Ni2SiP3 (P21) | DFT-r2SCAN | cell volume per atom: 13.7 A^3/atom
NaSiAsO5 (P1, no. 1) | DFT-r2SCAN | cell volume per atom: 10.2 A^3/atom
BaSrCo2O5 (Pmmm, no. 47) | r2SCANh | cell volume per atom: 13.1 A^3/atom
NaVO3 (Cmcm) | r2SCAN+U | cell volume per atom: 14.6 A^3/atom; vs experiment: NaVO3 (Cc): volume 13.74 Å³/atom (diffraction)
Li2FeCrO4 (C2/m) | r2SCAN+U | cell volume per atom: 8.9 A^3/atom
Na2AgI4 (P6_3/mmc, no. 194) | DFT-r2SCAN | cell volume per atom: 36.8 A^3/atom
monocalcium silicate (Imma, no. 74) | DFT-r2SCAN | cell volume per atom: 9.1 A^3/atom; vs experiment: CaSiO3 (P-1): volume 13.36 Å³/atom (diffraction)
LaAgO2 (R-3m, no. 166) | r2SCANh | cell volume per atom: 19.4 A^3/atom
BiO(PO4) (C2/c, no. 15) | DFT-r2SCAN | cell volume per atom: 13.7 A^3/atom
Mg(OH)2·H2O (Cc, no. 9) | DFT-r2SCAN | cell volume per atom: 6.9 A^3/atom
CsIrSe2 (R-3m, no. 166) | r2SCAN+rVV10 | cell volume per atom: 25.0 A^3/atom
Sr5CaSn3 (P3m1, no. 156) | DFT-r2SCAN | cell volume per atom: 41.6 A^3/atom